DFT results

[PBEsol] Ge2Si5C (#82): bulk modulus B = 107 GPa
[PET-OMAD-S+D3(BJ) (machine-learned potential)] ordered AlP0.2Sb0.8 (#160): bulk modulus B = 59 GPa
[rVV10] Mn3CoNi4Al8 (#139): bulk modulus B = 151 GPa
[MACE-MPA-0 (machine-learned potential)] HfNb3Pt4Ge4 (#6): bulk modulus B = 211 GPa
[PBEsol] Zr4CO (#10): bulk modulus B = 146 GPa
[r²SCAN] CrB4 (Immm): bulk modulus B = 287 GPa [experiment: CrB4 (Pnnm): bulk modulus 230 GPa (powder, high-pressure X-ray diffraction)]
[PBEsol] Y6AlSb2 (#189): bulk modulus B = 62 GPa
[HSE06] Nb2Cr3Si (#194): bulk modulus B = 253 GPa
[PBEsol] MgCd4Se2Te3 (R3m): bulk modulus B = 44 GPa
[PBEsol] Ti2CrAg (#123): bulk modulus B = 141 GPa
[PET-MAD-S 1.6 (machine-learned potential)] Y2Pd6B (#166) (remark: doubtful): bulk modulus B = 125 GPa
[r²SCAN] VWSn (#139): bulk modulus B = 154 GPa
[MACE-MPA-0 (machine-learned potential)] ScTiVIr2 (I-4m2) (remark: doubtful: it relaxed to a cell whose proportions differ from the given one's by over 8%): bulk modulus B = 145 GPa
[PET-OMat-S (machine-learned potential)] Nb3MoCu2Al6 (#156): bulk modulus B = 144 GPa
[MACE-MPA-0+D3(BJ) (machine-learned potential)] ordered K0.75Rb1.25PdSSe (#1): bulk modulus B = 31 GPa
[PET-MAD-S 1.6 (machine-learned potential)] chalcopyrite ZnGeAs2 (I-42d): bulk modulus B = 65 GPa